Simulation summary

According to r2SCAN, hexagonal ScPt$_2$Sn [P6$_3$/mmc] has a formation energy of -1.01 eV/atom.
According to r2SCAN, AuCd [P213] has a formation energy of -0.18 eV/atom. In experiments on AuCd (phase not stated), the formation enthalpy is -9.28 kcal/mol (298.15 K).
According to r2SCAN, Na3GdBr6 [R-3] has a formation energy of -1.92 eV/atom.
According to PBE, tetragonal CaCo$_2$P$_2$ [I4/mmm] has a formation energy of -0.87 eV/atom.
At the PBE level, cubic BaAlSi [P2$_1$3] shows a formation energy of -0.31 eV/atom.
At the PBE level, monoclinic Ba$_3$I$_5$Cl [C2/m] shows a formation energy of -1.95 eV/atom.
According to r2SCAN, cubic Cs$_2$HgPdCl$_6$ [Fm-3m] has a formation energy of -1.38 eV/atom.
At the PBEsol level, MgIr5Be2B2 [Cmmm] shows a formation energy of -0.44 eV/atom.
At the r2SCAN level, rhombohedral ZnMnSe$_2$ [R3m] shows a formation energy of -0.88 eV/atom.
According to PBE, cubic Ca$_3$Pb [Pm-3m] has a formation energy of -0.38 eV/atom.
At the PBE level, cubic Dy$_3$Pt$_8$Sb$_4$ [P-43m] shows a formation energy of -0.74 eV/atom.
At the r²SCAN+D4 level, monoclinic Lu(OH)Cl$_2$ [C2/m] shows a formation energy of -2.37 eV/atom.
At the HSEsol level, RbAgHgTe2 [I-4m2] shows a formation energy of -0.55 eV/atom.
According to PBE, monoclinic Ba$_2$CaUO$_6$ [P2$_1$/c] has a formation energy of -3.13 eV/atom. As measured, Ba2CaUO6 (perovskite type) has a formation enthalpy of -3295.8 kJ/mol (298.15 K, solution calorimetry).
According to r2SCAN, tetragonal CaRu$_2$P$_2$ [I4/mmm] has a formation energy of -1.03 eV/atom.
According to r²SCAN+U, cubic manganese(II) orthosilicate [Fd-3m] has a formation energy of -2.46 eV/atom. In the lab, Mn2SiO4 (Pnma) shows a formation enthalpy of -1730.5 kJ/mol, or -2.5622 eV/atom (298 K).
According to HSE06, hexagonal KHgBi [P6$_3$mc] (no spin) has a formation energy of -0.36 eV/atom.
At the PBE level, PtGa [P213] shows a formation energy of -0.62 eV/atom. Experiment gives PtGa (P213) a formation enthalpy of -114.6 kJ/mol (298 K, direct synthesis calorimetry).
At the r2SCAN level, Sr2CuO2F2 [I4/mmm] shows a formation energy of -2.88 eV/atom.
According to r2SCAN, rhombohedral K$_2$Ni(CO$_3$)$_2$ [R-3m] has a formation energy of -1.66 eV/atom.
At the HSE06 level, orthorhombic lithium aluminum disulfide [Pna2$_1$] shows a formation energy of -1.43 eV/atom.
At the r²SCAN+rVV10 level, monoclinic KNbOCl$_4$ [C2] shows a formation energy of -2.11 eV/atom.
At the r2SCAN level, monoclinic FeCrO$_3$ [C2/m] shows a formation energy of -2.04 eV/atom.
According to r²SCAN+rVV10, Zr3O5Te [Pmmn] has a formation energy of -3.31 eV/atom.
At the r2SCAN level, hexagonal LiNbB$_4$ [P6/mmm] shows a formation energy of -0.52 eV/atom.
At the HSEsol level, BeGaBS4 [P222] shows a formation energy of -0.75 eV/atom.
At the r2SCAN level, monoclinic LiCuAl$_2$Se$_4$ [Pc] shows a formation energy of -1.00 eV/atom.
According to r²SCAN+rVV10, orthorhombic K$_2$PtAs$_2$ [Cmcm] has a formation energy of -0.60 eV/atom.
According to r²SCAN+rVV10, triclinic RbCa(OH)$_3$ [P1] has a formation energy of -1.81 eV/atom.
At the r²SCAN+rVV10 level, monoclinic RbY$_2$SbS$_5$ [C2/m] shows a formation energy of -1.70 eV/atom.
According to r²SCAN+rVV10, orthorhombic KNi$_2$P$_2$ [Cmcm] has a formation energy of -0.58 eV/atom.
According to r²SCAN+D4, monoclinic C$_5$H$_2$NCl$_5$ [Cm] (no spin) has a formation energy of -0.08 eV/atom.